Cs2Mo7O22 (C2/c): calculated and measured properties

Volume
- calculated, r2SCAN: 15.81 Å³/atom
- measured: 15.30 Å³/atom (diffraction)